Calculated properties

At the PBEsol level, TiMoPtSi3 [Amm2, orthorhombic] shows an a-axis lattice constant of 3.270 Å, a lattice parameter b of 4.026 Å, a lattice parameter c of 13.00 Å, a ρ of 8.211 g cm⁻³ and an average nearest-neighbor distance ⟨d_NN⟩ of 2.519 Å.
At the LDA level, B2 TiNi [Pm-3m] shows an average volume per atom of 12.7 Å³/atom. As measured, TiNi (P21/m) has a volume of 13.73 Å³/atom (diffraction).
At the SevenNet-0 (machine-learned potential) level, Ga3Al2N2P3 [Cm, monoclinic] shows a lowest q = 0 optical phonon frequency ν_opt (minus sign if imaginary) of 75.35 cm⁻¹.
According to r²SCAN, Ge4Si5C3 [Pm] (at 4 GPa) has a maximum first-shell bond length around carbon of 2.089 Å and a volumetric strain of -3.530 %.
At the r²SCAN level, Sc5MnPd4 [P4/mmm, tetragonal] shows an average volume per atom of 18.1 Å³/atom.
According to PBEsol, Bi2PbO5 [Cmc2_1, orthorhombic] (on the lattice of Bi2GeO5) has a photon energy at which the absorption coefficient reaches 10 μm⁻¹ of 1.871 eV, a reflectance R at λ = 589 nm of 27.34 %, an optical constant n at 589 nm of 2.953, an extinction coefficient κ (λ = 589 nm) of 0.794, an optical constant n at 193 nm of 2.301 and an extinction coefficient κ (λ = 193 nm) of 1.987.
At the PBEsol level, GdTlS2 [R-3m, rhombohedral] shows an average volume per atom of 25.5 Å³/atom.
According to r²SCAN, Ti2TaAl [P4/mmm, tetragonal] has a N(E) within ~0.2 eV of E_F of 1.002 states/eV per atom and a Fermi-surface average of v_F of 3.440 10⁵ m/s.